{"formula": "Ca2LaIrO6", "sg": "P21/c", "xc": "r²SCAN", "electric field gradient (EFG) Vzz at iridium nuclei [×10²¹ V/m²]": 25.8, "η of the EFG at Ir": 0.16, "unsigned quadrupole coupling constant (QCC) of Ir [MHz]": 509, "highest-frequency Ir NQR line [MHz]": 255}
{"formula": "Cr₈Rh", "sg": "I4/mmm, #139", "xc": "r²SCAN+SOC", "mL(Rh) with spins along the c direction [μ_B]": -0.011}
{"formula": "CrMnFeAl", "sg": "R3m, #160", "xc": "r²SCAN+SOC", "mL(Cr) with spins along the c direction [μ_B]": -0.005, "mL(Mn) with spins along the c direction [μ_B]": 0.015, "mL(Fe) with spins along the c direction [μ_B]": 0.052, "Cr orbital moment for magnetization along the a axis [μ_B]": -0.017, "Mn orbital moment for magnetization along the a axis [μ_B]": 0.015, "Fe orbital moment for magnetization along the a axis [μ_B]": 0.046}
{"formula": "CdPtGeO₅", "sg": "C2/c, #15", "case": "Al_Ge center, in equilibrium with the phases into which the crystal would decompose", "xc": "r²SCAN with HSE06 band edges", "formation energy (EF = Eg/2) [eV]": 0.21}
{"formula": "Mn₄CoIrSi₂", "sg": "P4̄m2, #115", "xc": "r²SCAN", "unsigned quadrupole coupling constant (QCC) of Ir [MHz]": 115, "highest-frequency Ir NQR line [MHz]": 57.6}
{"formula": "BaNdGaO₄", "sg": "P2₁2₁2₁, #19", "case": "Ga_Nd center", "xc": "r²SCAN with HSE06 band edges", "number of unpaired electrons outside 4f shells in charge state -1": 1}
{"formula": "Sr2InAlS5", "sg": "Cmc21", "case": "holes", "xc": "HSE06+SOC", "peak thermoelectric power factor per relaxation time at 600 K [×10¹⁰ W/(m K² s)]": 24, "peak thermoelectric power factor per relaxation time at 900 K [×10¹⁰ W/(m K² s)]": 31}
{"formula": "ScIn(BO₃)₂", "sg": "R3̄, #148", "case": "Mg_Sc center, in the growth that favours it most", "xc": "r²SCAN with HSE06 band edges", "remark": "further charges may be stable", "formation energy (EF = Eg/2) [eV]": -0.07}
{"formula": "beta-Si₃N₄", "case": "Taᵢ center", "xc": "r²SCAN with HSE06 band edges", "ε(4+/3+) − Ev [eV]": 0.04}
{"formula": "Hf2ON2", "sg": "P1", "case": "N on O's site, site 1a at 0.22 0.74 0.21, in the growth that favours it most", "xc": "r²SCAN with HSE06 band edges", "remark": "further charges may be stable", "formation energy (EF = Eg/2) [eV]": 0.37}
{"formula": "HfSiSe", "sg": "P4/nmm, #129", "case": "holes", "xc": "HSE06+SOC", "Seebeck coefficient α for a doping density of 1e+20/cm³ at 300 K [uV/K]": -3}
{"formula": "PbCu2O2", "sg": "C2/c", "case": "on the r2SCAN structure", "experiment": "band gap = 1.7 eV (powder, optical measurement)", "xc": "G0W0 and the Wannier-Mott model, for the lowest exciton, which may be dark or indirect", "remark": "estimated for the indirect exciton, with the direct one at 1.55 eV, and with the binding by the Wannier–Mott model", "calculated optical band gap energy [eV]": 1.46}